Calculated properties

Task: estimate the HSEsol result for SrHfO3 [Pnma].
Answer: calculated smallest direct gap 5.81 eV
When SrHfO3 (Pnma) is measured, the band gap is 6.1 eV (film, spectroscopic ellipsometry).

Q: What does DFT-HSE06 give for Bi₃O₄Cl [#15]?
A: The cell volume per atom is 19.4 Å^3/atom.
Measurements on it find a volume of 18.66 Å³/atom (293 K, diffraction).

Q: What does rVV10 give for Cd4P2I3 [Pbca]?
A: The cell volume per atom is 30.1 Å^3/atom.
Measurements on it find a volume of 28.83 Å³/atom (diffraction).

Task: estimate the AM05 result for Ru₂TiSi [#225].
Answer: enthalpy of formation -0.94 eV per atom

Task: estimate the vdW-DF3-opt2 result for LiAlO₂ [#92].
Answer: calculated electronic band gap 4.72 eV

Task: estimate the rVV10 result for NaCrSi₂O₆ [#15].
Answer: spin magnetic moment of Cr 2.33 Bohr magnetons
Experimentally, NaCrSi2O6 (C2/c) has an ordered moment of 2.3 μB (for Cr).

Q: What does PBE+D3 give for L12 FeNi3 [Pm-3m]?
A: The magnetization M is 1.20 Bohr magnetons per atom.
Measurements on it find a saturation moment per atom of 1.2 μB (Cu3Au type, ordered, approximate).

Task: estimate the r2SCAN+D4 result for B2 YMg.
Answer: cell length a 3.804 angstrom
Experimentally, it has a = 3.796 Å (experiment quoted from Pearson's Handbook).